{"compound": "HfAl4C4(0001) surface", "space_group": "P-3m1, trigonal", "method": "DFT (r2SCAN)", "adsorption energy of whole CH4 in r2SCAN [eV]": -0.06}
{"compound": "BaSr2BiI3(100) surface", "space_group": "P4/mmm, tetragonal", "method": "DFT (r2SCAN)", "surface energy [J/m²]": 0.24}
{"compound": "ScO(OH)", "space_group": "R-3m", "system": "(0001) surface", "method": "r2SCAN+rVV10", "semilocal ionisation energy [eV]": 4.35, "semilocal electron affinity [eV]": -0.44}
{"compound": "KCuHfTeSe2", "space_group": "C2/m", "system": "elements: metals", "method": "DFT (r2SCAN)", "remark": "another defect is cheaper", "energy of the cheapest swap of two unlike atoms [eV]": 1.75}
{"compound": "ScCu24Al7", "space_group": "Pm-3m, cubic", "method": "DFT (r2SCAN)", "bulk modulus [GPa]": 146}
{"compound": "magnesium orthotitanate", "space_group": "P4_122, tetragonal", "method": "DFT (r2SCAN)", "computed band gap [eV]": 3.97}
{"compound": "Li7Hf14N18", "space_group": "P-31m", "method": "DFT (r2SCAN)", "volume [Å³ per atom]": 10.8}
{"compound": "Ta3Nb4N8", "space_group": "P-6m2, hexagonal", "method": "DFT (r2SCAN)", "shear modulus [GPa]": 209, "Young's modulus [GPa]": 519}
{"compound": "Al3RhO6", "space_group": "R3, rhombohedral", "method": "DFT (r2SCAN)", "density [g/cm³]": 5.14, "cohesive energy [eV/atom]": 5.99}
{"compound": "Ti4Hg2C2N", "space_group": "P-3m1, trigonal", "method": "DFT (r2SCAN)", "bulk modulus [GPa]": 153}
{"compound": "Sc3Ti2B4N3(10-18) surface", "space_group": "P6_3mc, hexagonal", "method": "DFT (r2SCAN)", "surface energy [J/m²]": 2.64}
{"compound": "K9Hg5TlTe5", "space_group": "I-4", "method": "r2SCAN+rVV10", "density [g/cm³]": 5.35, "energy above competing phases [meV/atom]": 17, "cohesive energy [eV/atom]": 2.18}
{"compound": "CsLi4AlAs2S", "space_group": "Cmce", "method": "r2SCAN+rVV10", "shear modulus [GPa]": 27, "Young's modulus [GPa]": 63}
{"compound": "HgBe3Te4", "space_group": "P-4m2, tetragonal", "method": "G₀W₀@r2SCAN (with r2SCAN's spin-orbit coupling added)", "computed least direct gap by G0W0 with spin-orbit coupling [eV]": 1.60, "computed excess of the least direct gap over the band gap by G0W0 with spin-orbit coupling [eV]": 0.00}
{"compound": "Sr2YTaO6", "space_group": "P21/c", "system": "(010) surface", "method": "DFT (r2SCAN)", "remark": "on (010), with the saddle 0.15 eV below the gas", "barrier to splitting gaseous H2 in r2SCAN [eV]": 0}
{"compound": "Ni11O10", "space_group": "P-3m1, trigonal", "method": "DFT (r2SCAN)", "largest atomic moment [μB]": 1.57, "magnetisation [T]": 0.00, "lead of parallel spins over the best other order [meV per magnetic atom]": -181}
{"compound": "lead hafnate", "space_group": "R-3, rhombohedral", "method": "hybrid DFT (HSE06)", "net magnetic moment [μB per atom]": 0.00}
{"compound": "Na2LiCaCuMo3O12", "space_group": "Ibca, orthorhombic", "method": "hybrid DFT (HSE06)", "computed least direct gap [eV]": 2.39, "computed band gap with spin-orbit coupling [eV]": 2.37}
{"compound": "La2ZrTe4Se", "space_group": "Pnma, orthorhombic", "method": "r2SCAN+rVV10", "net magnetic moment [μB per atom]": 0.00}
{"compound": "molybdenum ditelluride", "space_group": "P6_3/mmc, hexagonal", "method": "HSE06+D3", "formation energy [eV per atom]": -0.34, "measured": "MoTe2 (P21/m): formation enthalpy -84 kJ/mol (powder, 298.15 K, quoted from O'Hare and Hope)"}
{"compound": "PbMgO3(01-12) surface", "space_group": "R-3, rhombohedral", "method": "DFT (r2SCAN)", "surface energy [J/m²]": 1.19}
{"compound": "titanium diboride", "space_group": "I4_1/amd, tetragonal", "method": "DFT (r2SCAN)", "formation energy [eV per atom]": -1.09, "measured": "TiB2 (P6/mmm): formation enthalpy -328 kJ/mol (298 K, calorimetry)"}
{"compound": "MgMnMo2O8", "space_group": "C2/m, monoclinic", "method": "r2SCAN+U", "largest atomic moment [μB]": 4.19, "magnetisation [T]": 0.00, "lead of parallel spins over the best other order [meV per magnetic atom]": -3}
{"compound": "Ba3O(CO4)", "space_group": "I4/mcm, tetragonal", "system": "(100) surface plane", "method": "DFT (r2SCAN)", "surface energy [J/m²]": 0.65}